[revPBE+D3] LuNi (space group Pnma, #62): volume = 18.0 Å³/atom
[vdW-DF-cx] Ni3Ti-type HfPd₃: volume = 15.5 Å³/atom [experiment: volume = 15.57 Å³/atom (diffraction)]